DFT results

Task: estimate the r2SCAN meta-GGA result for an Ag-on-Mg substitution in T2-MgAl2C2 (1 of 9 replaced).
Answer: a 3.378 Å, c lattice constant 5.801 Å, mean dopant–neighbour distance over the 12 closest atoms 2.685 Å and change in cell volume per atom 0.970 %

Q: What does PBE+D3 give for C3 Ge1 Pb4 (space group P-4m2) (remark: doubtful: the average over energy may be far from the value at the Fermi level itself, and can even change the other way)?
A: The D(E) averaged from about 0.4 eV below to about 0.4 eV above E_F is 0.222 states/eV per atom.

Task: estimate the DFT-LDA result for the 9R-ZnS(11-20) surface (3.7 Å thick).
Answer: ionisation energy 6.37 eV
Experiment gives ZnS (phase not stated) an ionisation energy of 7.5 eV (photothreshold).

Q: What does DFT (PBE) give for a neutral Co vacancy in Co1 Rh1 (space group R-3m) (Rh-rich case, periodic cell with 32 atoms)?
A: The E_f is 1.81 eV.

Q: What does HSE06 hybrid DFT give for Nb1 O10 Ta1 V2 (space group Amm2) (remark: doubtful: it includes the strain energy of another functional's geometry)?
A: The formation energy referenced to the Amm2 phases of Ta3NbO10 and V3NbO10 is 17.90 meV per atom.

Task: estimate the r2SCAN meta-GGA result for the Al3 Cu1 Ni1(11-20) surface (space group P-3m1) (4.1 Å thick).
Answer: surface energy 1.55 J/m²

Q: What does r2SCAN meta-GGA give for the Ca1 Mg1 O4(001) surface (space group P21/c) (10.3 Å thick)?
A: The ionisation energy is 4.80 eV.

Q: What does AM05 give for a Ti-on-Sc substitution (site 1 of 3) in Al1 N6 Sc5 (space group C2/m) (1 of 10 replaced) (remark: doubtful: it includes the strain energy of another functional's geometry)?
A: The substitution energy E_sub is 0.03 eV.

Q: What does DFT-LDA give for a 2D sheet of Cd1 Mo1 O6 Te1 (space group P-421m) (thickness of 2 layers)?
A: The calculated band-gap energy is 2.83 eV.
In experiments on bulk Cd1 Mo1 O6 Te1 (tetragonal, P-421m), the band gap is 3.59 eV.

Task: estimate the DFT-LDA result for a sheet of GaSe.
Answer: conduction band minimum below the vacuum level 4.04 eV

Task: estimate the WC result for the Co1 Ni3 Pd2(010) surface (space group Amm2) (5.6 Å thick).
Answer: D(E) averaged from about 0.2 eV below to about 0.2 eV above E_F 1.500 states/eV per atom, spin polarization ratio near the Fermi energy -79.29 % and highest spin moment of any atom 2.060 μ_B

Task: estimate the DFT (PBEsol) result for the 2H-Au(0001) surface (9.6 Å thick).
Answer: mean nearest-neighbour distance 2.865 Å, extent of the slab's atomic coordinates along the surface normal 7.208 Å and minimum distance between any two atoms 2.865 Å

Q: What does DFT (PBEsol) give for the B1 AgCl(110) surface (21.2 Å thick)?
A: The surface energy is 0.38 J/m².

Q: What does EAM (force field) give for the Co1 Cu3 Ni2(110) surface (space group Pmmm) (4.1 Å thick)?
A: The surface energy is 1.65 J/m².

Q: What does DFT-LDA give for the C1 Ge1 Si2(11-20) surface (space group P3m1) (3.4 Å thick)?
A: The mean nearest-neighbour distance is 1.974 Å, the extent of the slab's atomic coordinates along the surface normal is 2.855 Å and the minimum distance between any two atoms is 1.748 Å.

Task: estimate the DFT (PBEsol) result for a neutral Ta vacancy in a sheet of S2 Ta1 (simulation box of 36 atoms) (remark: doubtful).
Answer: D(E) averaged from about 0.4 eV below to about 0.4 eV above E_F 0.595 states/eV per atom

Q: What does PET-OMAD-S+D3(BJ) (machine-learned potential) give for Al2 Ga1 N3 (space group R3)?
A: The E_form is -1.26 eV atom⁻¹.

Task: estimate the DFT-LDA result for the Mg1 S1 Se1 Sn1(11-20) surface (space group R3m) (5.9 Å thick).
Answer: conduction band minimum below the vacuum level 3.52 eV

Q: What does SevenNet-l3i5 (machine-learned potential) give for ferroelectric LiNbO3 (space group R3c)?
A: The volume per atom is 11.1 Å^3/atom.
When it is measured, the volume is 10.55 Å³/atom (diffraction).

Task: estimate the DFT (PBEsol) result for Au1 Co1 Cu1 Pt1 (space group Pmm2).
Answer: D(E) averaged from about 0.2 eV below to about 0.2 eV above E_F 0.922 states/eV per atom, average Fermi velocity 2.785 10⁵ m/s, spin polarization ratio near the Fermi energy -70.59 % and highest spin moment of any atom 1.921 μ_B

Task: estimate the r2SCAN meta-GGA result for AlIn3BP5 (space group Cm).
Answer: E_form -0.29 eV atom⁻¹

Q: What does SevenNet-0 (machine-learned potential) give for neutral antisite Ga on the B sublattice (site 2 of 5) in Al1 B8 Ga1 Lu2 (space group Amm2) (supercell size: 24 atoms, reference: pure elements)?
A: The E_f is 2.43 eV.

Q: What does HSEsol give for the Cu1 Lu1 S2(11-20) surface (space group P3m1) (7.6 Å thick)?
A: The conduction band minimum below the vacuum level is 2.74 eV.

Task: estimate the SevenNet-0 (machine-learned potential) result for Bi8 I2 K1 Na1 O12 (space group Immm) (remark: doubtful: the cell and its end members may not have kept one structure).
Answer: formation energy referenced to the P6/mmm phases of KBi4O6I and NaBi4O6I 0.840 meV per atom